DFT results

Crystal  Symmetry  System  Theory  Formation energy [eV/atom]  experiment
TaSc2N3  P63/mmc  -  DFT-r2SCAN  -1.98  -
BiI2Br  C2/m  -  r²SCAN+rVV10  -0.58  -
RbTaB2O6  R-3  -  DFT-r2SCAN  -2.77  -
Be3PtIr3Os2  I4mm  -  DFT-r2SCAN  -0.41  -
PbLiSb  P4/nmm  -  DFT-r2SCAN  -0.38  -
AlCsF4  P-62m  -  DFT-r2SCAN  -3.65  -
Zn2Cr3C  P4132  ISPIN = 1  DFT-r2SCAN  0.14  -
ScLiSi  P4/nmm  -  DFT-r2SCAN  -0.55  -
α-GaAsO4  P3121  -  DFT-HSE06  -1.58  formation enthalpy = -240.6 kcal/mol (298 K)
Ti2Nb4HgIn  P4/mmm  -  DFT-r2SCAN  -0.10  -
DyCoIn5  P4/mmm  -  DFT-r2SCAN  -0.31  -
cubic BiLi3  -  -  DFT-HSE06  -0.63  formation enthalpy = -230 kJ/mol (298 K, thermochemical tables)
Ba2TiO4  Cmcm  -  DFT-r2SCAN  -3.27  Ba2TiO4 (P21/c): formation enthalpy = -2243 kJ/mol
Cs2LiTlF6  P-3m1  -  DFT-r2SCAN  -2.65  -
IrTe3  P-31m  -  rev-vdW-DF2  -0.16  -
TaBi2LaO7  Imma  -  DFT-r2SCAN  -2.42  -
BaSn4O8B2  P-1  -  DFT-r2SCAN  -2.05  -
Ta3Ca2Sr2KS12  I-42d  -  DFT-r2SCAN  -1.65  -
HgMg2Sr  Cmcm  -  DFT-r2SCAN  -0.32  -
SrLi2GeS4  I-42m  -  rev-vdW-DF2  -1.33  -
CaZn2Al2  I4/mmm  -  DFT-r2SCAN  -0.34  -
OsCs2O4  Pnma  -  DFT-r2SCAN  -1.54  -
Er4YAl15  R-3m  -  DFT-r2SCAN  -0.46  -
RaLiH3  Pm-3m  -  DFT-r2SCAN  -0.56  -
PbBi2Ta2O9  Fmm2  -  DFT-r2SCAN  -2.26  -
Ta3Bi7O18  C2/m  -  DFT-r2SCAN  -2.02  -
GaInPt  F-43m  -  DFT-PBE  -0.47  -
Cs2PoSe3  Cm  -  r²SCAN+rVV10  -0.83  -
Ti2La3N6  I4/mmm  -  DFT-r2SCAN  -1.63  -
SrCaPb  Pnma  -  DFT-r2SCAN  -0.76  -
WBaNa2O5  Imm2  -  DFT-r2SCAN  -2.47  -
SnBa2  Fm-3m  -  DFT-HSE06  -0.67  -